Simulation summary

TiZrBa₂O₆ (Pmm2), neutral Ti vacancy, 40-atom host supercell; hybrid DFT (HSE06); calculated maximum gap around the Fermi energy 2.389 eV; calculated HOMO-LUMO gap 0.183 eV; total spin moment per cell 4 μB; maximum spin magnetic moment on a single atom 0.758 μB; vs expt.: undoped TiZrBa2O6 (alloy, Pm-3m): band gap 3.3 eV (diffuse reflectance)
ordered W₀.₄Mo₀.₆ (C2/m), (100) facet, 7.0 Å thick; DFT-PBEsol; surface energy 3.62 J m⁻²
GeS (R3m), (112̄0) facet, 7.5 Å thick; DFT-PBE; E_vac − E_VBM 5.09 eV; vs expt.: GeS (orthorhombic layered, Pnma): ionisation energy 5.74 eV (XPS)
Heusler AlMn₂V, (110) facet, 6.2 Å thick; DFT (LDA) (remark: doubtful: it includes the strain energy of another functional's geometry); surface energy 3.13 J m⁻²
VNb, thin (100)-oriented layer, thickness ~8 Å, Ta replacing the outermost V atoms; DFT-PBE (remark: doubtful); DOS within ~0.2 eV of E_F 1.096 states/eV per atom
BiLa₂ (I4/mmm); revPBE; DOS within ~0.4 eV of E_F 1.195 states/eV per atom
MoSSe (Pm), ultrathin sheet, 1L; DFT (LDA) (remark: doubtful); E_vac − E_VBM 6.23 eV
GaAu (Pnma); PET-MAD-S 1.6 (machine-learned potential); formation energy from the elements -0.21 eV/atom
B2 AlRu, (110) facet, 10.6 Å thick; DFT (LDA) (remark: doubtful: it includes the strain energy of another functional's geometry); surface energy 2.68 J m⁻²
WO3 (Pm-3m), neutral O vacancy, 32-atom cell; DFT (r2SCAN) (remark: doubtful: the moment doesn't fit the electron count, so bands are partly filled on this k-mesh); calculated maximum gap around the Fermi energy 0.897 eV; calculated HOMO-LUMO gap 0.000 eV; vs expt.: undoped WO3 (P21/c): band gap 2.8 eV (approximate)
NbTaAsP (Imm2), Si substituting for P, Si doping level: 20%; r2SCAN+rVV10; DOS within ~0.4 eV of E_F 0.263 states/eV per atom
SnPb₄SeTe₄ (Imm2), (100) facet, 9.1 Å thick; revPBE (remark: doubtful: it includes the strain energy of another functional's geometry); surface energy 0.16 J m⁻²